Calculated properties

orthorhombic Ag₂AlGe₃Sn₃ (No. 51), without spin polarization by r2SCAN meta-GGA -> formation energy 0.04 eV per atom
orthorhombic CoF₂ (No. 60) by r²SCAN+U -> volume 11.6 Å³ per atom [experimental value: CoF2 (P42/mnm): volume 11.69 Å³/atom (diffraction)]